{"compound": "Cr3Se4", "space_group": "C2/m", "method": "GGA-PBEsol", "near-Fermi-level density of states (DOS, window half-width ≈ 0.2 eV) [states/eV per atom]": 0.406, "spin polarisation of the electronic states near the Fermi level [%]": 17.67, "highest spin magnetic moment among all atomic sites [Bohr magnetons]": 3.118, "experimental value": "ordered moment = 3 μB (for Cr, 4.2 K, Cr II site)"}
{"compound": "Ag2SnV3O8 (silver tin vanadium oxide)", "space_group": "Cc", "method": "PBE+U", "magnetic moment per atom [Bohr magnetons per atom]": 0.00}
{"compound": "Pd3As (palladium arsenide)", "space_group": "I-4", "method": "LDA", "crystallographic density D_x [g/cm^3]": 11.18, "avg. NN distance r_NN [Å]": 2.465, "lattice parameter a [Å]": 9.895, "unit cell dimension c [Å]": 4.782, "average distance from the As site to its 9 nearest neighbors [Å]": 2.524, "experimental value": "density = 10.91 g/cm³ (Fe3P type, X-ray density), a = 9.974, c = 4.822 Å (Fe3P type, powder X-ray diffraction)"}
{"compound": "cubic PbHfO3", "space_group": "Pm-3m", "method": "HSEsol", "calculated band gap [eV]": 3.42, "experimental value": "PbHfO3 (perovskite, Pbam): band gap = 3.4 eV (optical measurement)"}